Simulation summary

In2Ge2O5 (P-3m1)
functional: rVV10
atomic volume: 14.0 A^3/atom

rock-salt PbSe (Fm-3m)
functional: PBEsol
atomic volume: 28.4 A^3/atom
lab value: volume = 28.45 Å³/atom (120 K, diffraction)

Zr3SiO8 (P-4m2)
functional: PBEsol
atomic volume: 10.6 A^3/atom

ZrTi3O8 (C222), -1% uniaxial strain along [001]
functional: PBE
atomic volume: 12.4 A^3/atom

Al4Ce (I4/mmm)
functional: SevenNet-l3i5 (machine-learned potential)
atomic volume: 20.3 A^3/atom

Ba2FeNbO6 (P4/mmm), started as P4/mmm
functional: r²SCAN
remark: not the ground state
atomic volume: 13.5 A^3/atom

BaCsSb4 (Pm), +0.5% equibiaxial strain in (100)
functional: revPBE+D3(BJ)
atomic volume: 38.3 A^3/atom

WTiZnO6 (Cm), under uniaxial strain of +1% in the [100] direction
functional: LDA
atomic volume: 11.4 A^3/atom

pseudobrookite Ti2MgO5, pressure: 3 GPa
functional: PBEsol
atomic volume: 11.1 A^3/atom
lab value: Ti2MgO5 (Cmcm) at ambient pressure: volume = 11.37 Å³/atom (diffraction)

cubic perovskite SnPbO3, pressure: 2 GPa
functional: revTPSS
atomic volume: 13.4 A^3/atom
lab value: SnPbO3 (Fd-3m) at ambient pressure: volume = 15.39 Å³/atom (diffraction)

CaF2-type NiSi2, under uniaxial strain of -4.5% in the [001] direction
functional: PBE
atomic volume: 13.5 A^3/atom
lab value: unstrained NiSi2 (Fm-3m): volume = 13.17 Å³/atom (diffraction)

CuAu-ordered Ga0.5Al0.5As (P-4m2)
functional: WC
atomic volume: 23.0 A^3/atom

Hf3PbBa2O9 (P4/mmm), +1.5% equibiaxial strain in (110)
functional: PET-OMat-S (machine-learned potential)
atomic volume: 15.0 A^3/atom

CuCoNb6 (Pm-3), under uniaxial strain of +0.8% in the [001] direction
functional: SevenNet-l3i5 (machine-learned potential)
atomic volume: 16.8 A^3/atom

Au3Ag3Sn2 (Pm)
functional: PET-OMat-S (machine-learned potential)
atomic volume: 19.6 A^3/atom

TiZrHf2O8 (I-42m), under uniaxial strain of -1.6% in the [100] direction
functional: PET-OMAD-S (machine-learned potential)
atomic volume: 10.7 A^3/atom

InScYN3 (I4mm), +1% equibiaxial strain in (100)
functional: r²SCAN
atomic volume: 13.2 A^3/atom

cassiterite (SnO2), +1% equibiaxial strain in (110)
functional: PBEsol
atomic volume: 12.3 A^3/atom
lab value: unstrained SnO2 (P42/mnm): volume = 11.92 Å³/atom (diffraction)

AlRuAuCo (Pmmm), pressure: 9 GPa
functional: PET-OMat-S (machine-learned potential)
atomic volume: 13.4 A^3/atom

In2CuAgSe4 (Fmm2)
functional: PET-OMat-S (machine-learned potential)
atomic volume: 27.1 A^3/atom

ordered CdSe0.5Te0.5 (Amm2)
functional: MS2
atomic volume: 26.7 A^3/atom

InCuF4 (C2/m), -0.8% equibiaxial strain in (001)
functional: PBE+D3(BJ)
atomic volume: 14.3 A^3/atom

TiHfPb2O6 (I4/m)
functional: PBE
atomic volume: 13.3 A^3/atom

Ni3RuSi8 (P4/mmm)
functional: PBE
atomic volume: 13.8 A^3/atom

PtSn3Se8 (C2/m), +1% equibiaxial strain in (001)
functional: rev-vdW-DF2
atomic volume: 25.4 A^3/atom

Pt2BC2 (I4/mmm)
functional: RPBE
atomic volume: 10.9 A^3/atom

hcp Ag (P63/mmc)
functional: GFN1-xTB (tight binding)
atomic volume: 18.9 A^3/atom
lab value: volume = 17.81 Å³/atom (diffraction)

TiSi (Cmmm)
functional: r2SCAN+rVV10
atomic volume: 14.4 A^3/atom

Pb3S2Se (P3m1)
functional: PBE
atomic volume: 36.6 A^3/atom

SrCa2F6 (I4/mmm), -1% biaxial strain in the (001) plane
functional: PBE
atomic volume: 14.7 A^3/atom

Ni6BSi2 (P-62m)
functional: PET-OMat-S (machine-learned potential)
atomic volume: 10.3 A^3/atom
lab value: volume = 10.38 Å³/atom (diffraction)

SnGeSeTe (P4mm)
functional: LDA
atomic volume: 26.5 A^3/atom